Computed values

LDA gives tetragonal MoNbO4 [P-421m] a ΔH_f of -2.66 eV atom⁻¹.
BLYP gives rock salt ZnO [Fm-3m] (remark: doubtful: it includes the strain energy of another functional's geometry) a ΔH_f of -1.34 eV atom⁻¹. In experiments on ZnO (P63mc), the formation enthalpy is -348 kJ/mol (298 K).
PBE gives monoclinic MgCdZn2O4 [Cm] a ΔH_f of -1.59 eV atom⁻¹.
PET-OMat-S (machine-learned potential) predicts that Ta4Nb4CP7 [Imm2] has a ΔH_f of -0.81 eV atom⁻¹.
LAK predicts that AgPtAu [C2/c] (remark: doubtful: it includes the strain energy of another functional's geometry) has a ΔH_f of 0.02 eV atom⁻¹.
r2SCAN predicts that monoclinic Sn3Si4Ge7 [Cm] (remark: doubtful: it includes the strain energy of another functional's geometry) has a ΔH_f of 0.06 eV atom⁻¹.
SCAN predicts that cubic CsScBr3 [Pm-3m] has a ΔH_f of -1.96 eV atom⁻¹.
r2SCAN predicts that rhombohedral TiNbRu4Al2 [R-3m] (remark: doubtful: it includes the strain energy of another functional's geometry) has a ΔH_f of -0.80 eV atom⁻¹.
PBE predicts that orthorhombic PbGeCl4 [Pmn21] has a ΔH_f of -1.00 eV atom⁻¹.
LDA gives beta-Si3N4 (remark: doubtful: it includes the strain energy of another functional's geometry) a ΔH_f of -1.40 eV atom⁻¹. In experiments on it, the formation enthalpy is -828 kJ/mol (powder, 298.15 K, fluorine combustion calorimetry).
PBEsol gives pyrochlore Sn2Ta2O7 a ΔH_f of -2.30 eV atom⁻¹.
PET-OMAD-S (machine-learned potential) gives orthorhombic Ru2P [Pnma] a ΔH_f of -0.46 eV atom⁻¹.
r2SCAN gives orthorhombic WMoTe4 [Pmma] (remark: doubtful: it includes the strain energy of another functional's geometry) a ΔH_f of -0.21 eV atom⁻¹.
optB88-vdW predicts that tetragonal CsSnICl2 [P4/mmm] has a ΔH_f of -1.52 eV atom⁻¹.
PET-OMat-S+D3(BJ) (machine-learned potential) predicts that a nanosheet of monoclinic BiNbS2Se2 [Pm] (1 layer) has a ΔH_f of -0.48 eV atom⁻¹.
PBE gives SnSi3S8 [C2] a ΔH_f of -0.56 eV atom⁻¹.